Calculated properties

When a neutral O vacancy ($\mathrm{V_{O}}$) in HfSiO$_{4}$ (F-43m) (cell size N$_{atoms}$ = 24) is calculated with PBE0@PBE, the computed widest gap near the Fermi level is 5.314 eV and the computed gap between filled and empty levels is 5.314 eV. In the lab, undoped HfSiO4 (amorphous) shows a band gap of 6.0 eV.

When a neutral Sr vacancy ($\mathrm{V_{Sr}}$) in fluorite SrF$_{2}$ (Fm-3m) (24-atom host supercell, F-rich regime) is calculated with DFT (LDA), the formation energy is 2.2 eV.

We ran DFT-PBE on a P atom occupying a Si lattice site ($\mathrm{P_{Si}}$) (site 2 of 3) in GeSi$_{5}$C$_{5}$Sn (R3) (site fraction 1/10) and found that its substitution energy is 1.0 eV.

We ran revPBE on a (1 0 0) slab of rutile WO$_{2}$ (t$_{film}$ = 10.0 Å) (remark: doubtful: it includes the strain energy of another functional's geometry) and found that its surface energy is 1.4 J/m2.

We ran DFT-PBEsol on ordered Hf$_{0.5}$Zr$_{0.5}$O$_{2}$ (Cmmm) and found that its volume is 13 Å³/atom.

We ran PBE+D3(BJ) on an As atom occupying a Se lattice site ($\mathrm{As_{Se}}$) in NbSSe (P-3m1) (site fraction 1/8) and found that its density of states within about 0.4 eV of the Fermi level is 0.725 states/eV per atom.

We ran DFT-PBEsol on InGaMgO$_{4}$ (R3m) and found that its lattice constant a is 3.345 Å, its lattice constant c is 25.30 Å, its density is 5.542 g/cm³, its mean distance to the nearest neighbour is 1.988 Å and its shortest distance between two atoms is 1.928 Å.

We ran HSE06@PBE on a (11-20) slab of CdPbSTe (R3m) (t$_{film}$ = 4.2 Å) and found that its ionization energy is 5.6 eV.

We ran HSE03 on 1T-SnSe$_{2}$ (P-3m1) and found that its computed band gap is 0.8 eV. When SnSe2 (P-3m1) is measured, the band gap is 1.31 eV (indirect absorption edge at 5-300 K).

We ran DFT-r2SCAN on CdHgS2 (Pmn21) and found that its computed band gap is 0.6 eV.

We ran DFT-HSE06 on a sheet of Bi3SbTe6 (Pm) (2 layers) and found that its electron affinity is 4.3 eV.

When a (0 0 1) slab of Zr$_{2}$Ag (I4/mmm) (t$_{film}$ = 17.9 Å) is calculated with optB88-vdW, the work function is 4.0 eV.

When the (11-20) surface of AlBNP (P3m1) (7.9 Å film) is calculated with HSE06@PBE, the computed band gap is 2.5 eV.

When a (11-20) slab of lonsdaleite Ge (4.0 Å thick hydrogen-passivated film) is calculated with DFT-PBE, the ionization energy is 5.4 eV.

When a (1 0 0) slab of PtNiSi (I-4m2) (t$_{film}$ = 7.8 Å) is calculated with DFT-r2SCAN (remark: doubtful: it includes the strain energy of another functional's geometry), the surface energy is 1.7 J/m2.

When LiGaAsI (R3m) is calculated with DFT-r2SCAN (remark: doubtful: it includes the strain energy of another functional's geometry), the formation energy is -0.8 eV/atom.

We ran PBE+D3(BJ) on a sheet of Hg$_{3}$AsSe$_{4}$I (P6$_{3}$mc) (1 monolayer) (remark: doubtful) and found that its ionization energy is 5.7 eV.

When a (0 1 0) slab of TiNbO$_{4}$ (Cmmm) (t$_{film}$ = 3.4 Å) is calculated with DFT-PBE, the density of states within about 0.2 eV of the Fermi level is 0.505 states/eV per atom.

When the (110) surface of ScVSi4 (F222) (4.1 Å film) is calculated with DFT-PBEsol, the computed band gap is 0.0 eV.

We ran MACE-MPA-0+D3(BJ) (machine-learned potential) on a (1 0 0) slab of RuAl$_{2}$ (I4/mmm) (t$_{film}$ = 7.9 Å) and found that its surface energy is 2.8 J/m2.

When a (11-20) slab of RuNiAl$_{6}$ (P-6m2) (t$_{film}$ = 6.3 Å) is calculated with DFT-PBE, the work function is 4.7 eV.

When a neutral Ba vacancy ($\mathrm{V_{Ba}}$) (site 4 of 4) in Ba$_{4}$Cu$_{2}$O$_{3}$S$_{3}$ (P1) (cell size N$_{atoms}$ = 36) is calculated with PBE0, the computed gap between filled and empty levels is 1.195 eV.

We ran DFT-PBEsol on a (0 1 0) slab of SiO$_{2}$ (Cc) (t$_{film}$ = 8.7 Å) and found that its mean distance to the nearest neighbour is 1.579 Å, its distance between the film's outermost nuclei is 7.283 Å and its shortest distance between two atoms is 1.538 Å.

We ran DFT-PBE on 24R-SiC and found that its computed widest gap near the Fermi level is 1.724 eV and its computed gap between filled and empty levels is 1.724 eV. Measurements on SiC (R3m) find a band gap of 2.73 eV (24-layer polytype, the lowest indirect exciton gap, at an unstated temperature).

We ran r²SCAN+rVV10 on a (0 0 1) slab of rock-salt MgS (Fm-3m) (t$_{film}$ = 7.8 Å) and found that its ionization energy is 5.9 eV.

When the (11-20) surface of MgZnO2 (P3m1) (6.6 Å film) is calculated with DFT-PBEsol, the ionization energy is 5.9 eV.

We ran PET-OMat-S (machine-learned potential) on the (010) surface of PtGe2 (Pnnm) (12.4 Å film) and found that its surface energy is 0.9 J/m2.

We ran DFT-PBEsol on Y substituting for Zr in BaSrZrTiO6 (I-4) (1 in 4) (remark: doubtful: the run may have ended in a false, metastable or unconverged electronic or spin state) and found that its net spin moment of the cell is 0.003 μB and its largest spin moment on one atom is 0.000 μB.

When a (111) film of Au (roughly 7 Å in thickness, outermost Au sites occupied by Ag) is calculated with DFT-PBEsol, the mean distance to the nearest neighbour is 2.866 Å, the height between the outermost atoms is 4.662 Å and the distance from a replaced site to the nearest atom of the rest of the film is 2.866 Å.

We ran DFT-PBE on CuScSe$_{2}$ (I-42d) and found that its computed widest gap near the Fermi level is 1.097 eV and its computed gap between filled and empty levels is 1.097 eV.

When a neutral O interstitial in Mn2ZrTiO6 (R3) (40-atom cell) is calculated with DFT-PBEsol, the largest shift of a host atom is 1.041 Å.

When SrGe$_{2}$ (P-3m1) is calculated with DFT-PBE, the lattice constant a is 4.178 Å, the lattice constant c is 5.167 Å, the density is 4.951 g/cm³, the mean distance to the nearest neighbour is 2.802 Å and the shortest distance between two atoms is 2.609 Å. In the lab, SrGe2 (P-3m1) shows a = 4.104, c = 5.165 Å (diffraction).